First-principles data

Al₁₆GeP₁₅ [I4̄3m]
functional: PBE
calculated largest gap near EF: 1.246 eV
calculated gap between the highest occupied and lowest unoccupied levels: 0.000 eV

Zn₄SeTe₃ [Amm2]
functional: PBE+D3(BJ)
calculated largest gap near EF: 0.765 eV
calculated gap between the highest occupied and lowest unoccupied levels: 0.765 eV

wurtzite AlAs [P63mc], S substituting for As, 1 in 18
functional: HSEsol
calculated largest gap near EF: 1.793 eV
calculated gap between the highest occupied and lowest unoccupied levels: 0.000 eV
highest spin moment of any atom: 0.047 μB
experimental value: undoped AlAs (zinc blende, F-43m): band gap = 2.2 eV (300 K)

Ge₅SiN₈ [F4̄3m], neutral Si antisite on the Ge site (4-fold site), 28-site supercell
functional: HSE06@PBE
calculated largest gap near EF: 2.836 eV
calculated gap between the highest occupied and lowest unoccupied levels: 2.836 eV

MoWSe₂Te₂ [P3m1]
functional: HSE06@PBE
calculated largest gap near EF: 1.004 eV
calculated gap between the highest occupied and lowest unoccupied levels: 1.004 eV

LaNaO₂ [I4₁/amd]
functional: r2SCAN
calculated largest gap near EF: 3.633 eV
calculated gap between the highest occupied and lowest unoccupied levels: 3.633 eV

AlInCdS₄, neutral S vacancy (next to 3 Cd and 1 In) in a sheet, 28-site supercell
functional: HSE06@PBE
calculated largest gap near EF: 1.751 eV
calculated gap between the highest occupied and lowest unoccupied levels: 1.751 eV

Pb2CdS2Se [P3m1], neutral S vacancy (next to 3 Cd and 3 Pb), 24-atom cell
functional: HSE06
calculated largest gap near EF: 0.797 eV
calculated gap between the highest occupied and lowest unoccupied levels: 0.546 eV

Zn2TeSe [P-4m2], neutral Te vacancy, 32-atom cell
functional: PBEsol
calculated largest gap near EF: 1.325 eV
calculated gap between the highest occupied and lowest unoccupied levels: 1.325 eV
experimental value: undoped ZnSe0.5Te0.5 (alloy, F-43m): band gap = 2.3 eV

w-BN [P6₃mc]
functional: HSE06
calculated largest gap near EF: 6.524 eV
calculated gap between the highest occupied and lowest unoccupied levels: 6.524 eV
experimental value: BN (phase not stated): band gap = 5.9 eV (298 K)

Zn₅MgO₆ [P3m1]
functional: HSE06@PBE
calculated largest gap near EF: 2.570 eV
calculated gap between the highest occupied and lowest unoccupied levels: 2.570 eV

MgZnO2 [P-4m2], neutral O vacancy, 32-atom cell
functional: PBE0@PBE
calculated largest gap near EF: 3.754 eV
calculated gap between the highest occupied and lowest unoccupied levels: 3.754 eV
experimental value: Mg0.5Zn0.5O (alloy): band gap = 4.5 eV (film)

La₂Si₃N₄O₃ [P4̄2₁m], substitutional B on the Si site (next to 4 N), x_B = 8.33%
functional: WC
calculated largest gap near EF: 2.418 eV
calculated gap between the highest occupied and lowest unoccupied levels: 0.197 eV

willemite-II Si₃N₄ [I4̄3d], neutral Si vacancy, 28-site supercell
functional: PBEsol
calculated largest gap near EF: 3.167 eV
calculated gap between the highest occupied and lowest unoccupied levels: 0.000 eV
experimental value: undoped Si3N4 (amorphous): band gap = 5.0 eV (approximate value)

TiHfGe₂O₈ [Immm], neutral Ge vacancy, 36-site supercell
functional: PBEsol
remark: doubtful: the moment doesn't fit the electron count, so bands are partly filled on this k-mesh
calculated largest gap near EF: 1.716 eV
calculated gap between the highest occupied and lowest unoccupied levels: 0.000 eV

WLi₂O₄ [Fd3̄m], substitutional Ta on the W site, 1 out of 4
functional: PBEsol
calculated largest gap near EF: 4.418 eV
calculated gap between the highest occupied and lowest unoccupied levels: 0.000 eV
experimental value: undoped WLi2O4 (R-3): optical gap = 4.1 eV (direct allowed Tauc fit, UV-Vis Kubelka-Munk Tauc plot)

Ge₃As₄ [P31c], substitutional S on the As site (site 2 of 4), 1 out of 16
functional: r2SCAN
calculated largest gap near EF: 0.237 eV
calculated gap between the highest occupied and lowest unoccupied levels: 0.000 eV

SnGe₃TeSe₃ [Pm]
functional: HSE06@PBE
calculated largest gap near EF: 1.121 eV
calculated gap between the highest occupied and lowest unoccupied levels: 1.121 eV

VYO₄ [I4₁/amd], neutral H interstitial, 36-site supercell
functional: r2SCAN
calculated largest gap near EF: 2.848 eV
calculated gap between the highest occupied and lowest unoccupied levels: 0.415 eV
experimental value: undoped VYO4 (I41/amd): band gap = 3.8 eV

MoWSeTe₃ [P3m1], neutral W antisite on the Mo site, 24-site supercell
functional: PBE0@PBE
calculated largest gap near EF: 1.741 eV
calculated gap between the highest occupied and lowest unoccupied levels: 1.741 eV

pyrargyrite (Ag₃SbS₃)
functional: LDA
calculated largest gap near EF: 0.207 eV
calculated gap between the highest occupied and lowest unoccupied levels: 0.207 eV
experimental value: band gap = 1.84 eV (pyrargyrite, powder, diffuse reflectance spectroscopy)

GeSi₃O₈ [C2]
functional: PBE0@PBE
calculated largest gap near EF: 7.506 eV
calculated gap between the highest occupied and lowest unoccupied levels: 7.506 eV

AlInCu₂O₄ [R3̄m]
functional: PBEsol
calculated largest gap near EF: 0.602 eV
calculated gap between the highest occupied and lowest unoccupied levels: 0.602 eV

SnAg₂MgS₄ [I4̄], substitutional Bi on the Sn site, 1 out of 4
functional: PBEsol
calculated largest gap near EF: 0.610 eV
calculated gap between the highest occupied and lowest unoccupied levels: 0.000 eV

Zr₂PbBaO₆ [Amm2]
functional: SCAN
calculated largest gap near EF: 3.983 eV
calculated gap between the highest occupied and lowest unoccupied levels: 3.983 eV

Al₂InP₂As [Imm2]
functional: HSE06
calculated largest gap near EF: 1.910 eV
calculated gap between the highest occupied and lowest unoccupied levels: 1.910 eV

GaAlO3 [Cc], N substituting for O (next to 1 Al and 2 Ga), 1 in 24
functional: HSE06@PBE
remark: doubtful
calculated largest gap near EF: 3.085 eV
experimental value: GaAlO3 (alloy, R-3c): band gap = 6.45 eV (film, XPS energy-loss onset)

GaLaBaO₄ [P2₁2₁2₁], substitutional Ge on the Ga site, 1 out of 4
functional: HSE06@PBE
calculated largest gap near EF: 2.720 eV
calculated gap between the highest occupied and lowest unoccupied levels: 1.233 eV
total spin moment per cell: 1 μB
highest spin moment of any atom: 0.145 μB

SnGeSe₂ [Pmc2₁], neutral Se vacancy (next to 1 Ge and 2 Sn), 32-site supercell
functional: rVV10
calculated largest gap near EF: 0.594 eV
calculated gap between the highest occupied and lowest unoccupied levels: 0.594 eV

Ga₂InP₃ [P6₃mc], neutral P vacancy (next to 1 Ga and 3 In), 36-site supercell
functional: PBEsol
remark: doubtful: the moment doesn't fit the electron count, so bands are partly filled on this k-mesh
calculated largest gap near EF: 0.343 eV
calculated gap between the highest occupied and lowest unoccupied levels: 0.000 eV

CaSrO₂ [R3̄m], substitutional As on the O site, 1 out of 14
functional: HSE06
calculated largest gap near EF: 1.828 eV
calculated gap between the highest occupied and lowest unoccupied levels: 1.068 eV
total spin moment per cell: 1 μB
highest spin moment of any atom: 0.366 μB

GaAl4N5 [Imm2], C substituting for N (next to 2 Al and 2 Ga), 10% C
functional: r2SCAN
remark: doubtful
calculated largest gap near EF: 2.518 eV